formula & symmetry & system & measured & functional & result \\
\hline
ZrIrPdZn & I-4m2 & - & - & DFT (r2SCAN) & calculated bandgap 0.00 eV \\
lanthanum scandium rhodium oxide La2ScRhO6 & No. 14 & - & - & DFT (r2SCAN) & atomic volume 12.8 Å³ per atom \\
Y4SbSe2 & No. 63 & - & - & r2SCAN+rVV10 & λ at the reflectance dip 430 nm; reflectance at the dip 27 % \\
lanthanum nickel palladium arsenide LaNiPdAs2 & No. 129 & - & - & DFT (r2SCAN) & interband part of Im ε(ω) at a photon energy of 0.5 eV 54; interband part of Im ε(ω) at a photon energy of 0.75 eV 48; interband part of Im ε(ω) at a photon energy of 1 eV 33; interband part of Im ε(ω) at a photon energy of 1.25 eV 19; interband part of Im ε(ω) at a photon energy of 1.5 eV 16; interband part of Im ε(ω) at a photon energy of 2 eV 14 \\
Sc3HfPt2 & Pmc21 & - & - & DFT (r2SCAN) & interband part of Im ε(ω) at a photon energy of 0.5 eV 50; interband part of Im ε(ω) at a photon energy of 0.75 eV 34; interband part of Im ε(ω) at a photon energy of 1 eV 22; interband part of Im ε(ω) at a photon energy of 1.25 eV 19; interband part of Im ε(ω) at a photon energy of 1.5 eV 20; interband part of Im ε(ω) at a photon energy of 2 eV 19 \\
La6CoSn2S14 & P3 & 119Sn Mössbauer spectrum & - & DFT (r2SCAN) & ⟨δ⟩ relative to CaSnO3 or SnO2 1.31 mm/s \\
Ca-Zn-Pb compound CaZnPb & No. 194 & - & - & DFT (r2SCAN) & unscreened free-electron (Drude) plasma energy 1.71 eV; lowest principal unscreened plasma frequency 0.80 eV; lowest plasmon energy 12.01 eV; solar absorptivity of the opaque material 41 %; fraction of daylight transmitted by a 10-nm-thick film 17 %; energy width ΔE of the hyperbolic window 0.00 eV \\
La4CTe & No. 15 & - & - & DFT (r2SCAN) & dNN(La–C) 2.57 Å; dNN(La–Te) 3.26 Å \\
bismuth platinum chromium oxide BiPtCr2O8 & No. 65 & - & - & r2SCAN+U & atomic volume 11.0 Å³ per atom \\
Mg-Nb-Bi compound Mg14NbBi & No. 187 & - & - & DFT (r2SCAN) & mean Bader effective charge QB of Mg 0.64 e; mean Bader effective charge QB of Nb -6.03 e; mean Bader effective charge QB of Bi -2.60 e \\
cesium rubidium iron chloride CsRbFe2Cl8 & No. 12 & - & - & r2SCAN+U+rVV10 & electron mass parallel to the a-axis 30 m₀; effective electron mass in the c direction 48 m₀ \\
CaAl2SiO6 & No. 9 & - & CaAl2SiO6 (alloy, C2/c): Debye temperature 820 K (calorimetric, T^3 law applied to the lowest-temperature adiabatic heat capacities) & DFT (r2SCAN) & bulk-to-shear modulus ratio 1.64; vl 8.79 km s⁻¹; speed of sound (transverse waves) 5.10 km s⁻¹; average elastic wave velocity vm 5.66 km s⁻¹; Debye temperature 768 K; glass limit of κ_lat 2.2 W/m-K \\
rubidium palladium iodide Rb2PdI4 & No. 123 & - & - & r2SCAN+rVV10 & convex hull distance ΔE_hull 20 meV atom⁻¹; crystal binding energy relative to isolated atoms 2.78 eV per atom; density 4.24 g cm⁻³; energy of formation including the spin-orbit interaction -1.060 eV per atom \\
TlOsO4 & I41/a & - & - & DFT (r2SCAN) & D(EF) 0.074 per eV per atom \\
potassium thallium zinc fluoride KTl2Zn2F7 & No. 139 & - & - & DFT (r2SCAN) & mean Bader effective charge QB of K 0.90 e; mean Bader effective charge QB of Tl 0.87 e; mean Bader effective charge QB of Zn 1.51 e; mean Bader effective charge QB of F -0.81 e \\
holmium iron germanide HoFe6Ge6 & No. 63 & - & - & DFT (r2SCAN) & dNN(Fe–Ge) 2.48 Å; nearest-neighbour Ge–Ge distance 2.52 Å; dNN(Ho–Ge) 2.82 Å \\
Sc-Mg-Cu compound Sc3Mg2Cu & No. 123 & - & - & DFT (r2SCAN) & Cu quadrupolar coupling magnitude 2.66 MHz; highest-frequency Cu NQR line 1.33 MHz \\
yttrium iridium germanide YIr2Ge4 & No. 62 & - & - & DFT (r2SCAN) & Vzz at the Y nucleus 4.27 ×10²¹ V/m²; η of the EFG at Y 0.36 \\
sodium lead copper fluoride NaPbCuF6 & No. 149 & - & - & r2SCAN shifted to the HSE06 gap & refractive index for 589 nm light polarised normal to the c axis 2.14; refractive index along the c axis at 589 nm 2.33 \\
PbMgIn2I6 & R3 & - & - & r2SCAN+rVV10 & Vzz at the Pb nucleus 2.36 ×10²¹ V/m²; η of the EFG at Pb 0.00; Vzz at the Mg nucleus 0.082 ×10²¹ V/m²; η of the EFG at Mg 0.00; Mg quadrupolar coupling magnitude 0.394 MHz; highest-frequency Mg NQR line 0.118 MHz \\
Ag3TaSe4 & P-43m & - & - & r2SCAN + SOC & split-off energy Δso 0.063 eV; energy separation of the spin-split valence bands 0.00 meV; conduction band spin-splitting energy 13 meV; linear spin-splitting coefficient of the conduction band 0.21 eV Å \\
dibismuth triselenide & No. 12 & - & - & r2SCAN+rVV10 & 11 component of the elastic stiffness tensor in Voigt notation 38.5 GPa; 12 component of the elastic stiffness tensor in Voigt notation 9.5 GPa; 13 component of the elastic stiffness tensor in Voigt notation 15.5 GPa; 22 component of the elastic stiffness tensor in Voigt notation 80.3 GPa; 23 component of the elastic stiffness tensor in Voigt notation 20.3 GPa; 33 component of the elastic stiffness tensor in Voigt notation 35.2 GPa \\
Bi2MoSbO8 & No. 65 & - & - & r2SCAN+U & m*h,b 0.42 m₀; hole effective mass along the a axis 0.59 m₀; hole eff. mass (c direction) 3.9 m₀ \\
C26H18Br2N2Ni & No. 2 & - & - & r2SCAN+rVV10 & density of states effective mass for electrons 10 m₀; NC (300 K) 8.4e+20 cm^-3; spacing of the two lowest CBs 0.71 eV; DOS effective mass m*_DOS (holes) 23 m₀; effective density of states in the valence band at room temperature 2.8e+21 cm^-3; energy separation ΔE to the next valence band 0.20 eV \\
C20H16F8I4O4 & No. 2 & - & - & r2SCAN+rVV10 & C 2p electron count per atom (filled states) 2.5; DOS-weighted average of E − E_VBM over occupied C 2p states -5.54 eV; H 1s electron count per atom (filled states) 0.7; DOS-weighted average of E − E_VBM over occupied H 1s states -5.15 eV; O 2p electron count per atom (filled states) 4.5; DOS-weighted average of E − E_VBM over occupied O 2p states -3.67 eV \\
Zr-Ag compound Zr4Ag3 & No. 139 & - & - & DFT (r2SCAN) & heat of formation -0.10 eV per atom \\
lead magnesium rhenium oxide Pb2MgReO6 & No. 225 & - & - & DFT (r2SCAN) & Pb 6s PDOS at EF (states/eV/Pb atom) 0.008; Pb 6p PDOS at EF (states/eV/Pb atom) 0.17; Re 5d PDOS at EF (states/eV/Re atom) 1.76; O 2p PDOS at EF (states/eV/O atom) 0.17 \\
C20H10Cl2N2O2 & P-1 & - & - & hybrid DFT (HSE06) & calculated bandgap 2.04 eV \\
calcium protactinium fluoride Ca2PaF11 & No. 72 & - & - & DFT (r2SCAN) & convex hull distance ΔE_hull 50 meV atom⁻¹; crystal binding energy relative to isolated atoms 4.95 eV per atom; density 3.58 g cm⁻³; energy of formation including the spin-orbit interaction -3.511 eV per atom \\
yttrium molybdenum telluride YMo6Te8 & No. 148 & - & - & r2SCAN+rVV10 & small-sphere absorption in water over the 400–700 nm range 6.9 μm²/μm³; small-sphere absorption in water over the 700–1350 nm range 2.3 μm²/μm³ \\
Ca3LaMn2Ir2O12 & P1 & - & - & r2SCAN+U & atomic volume 11.7 Å³ per atom \\
mercury iodide Hg5I2 & No. 12 & - & - & r2SCAN+rVV10 & atomic volume 31.2 Å³ per atom \\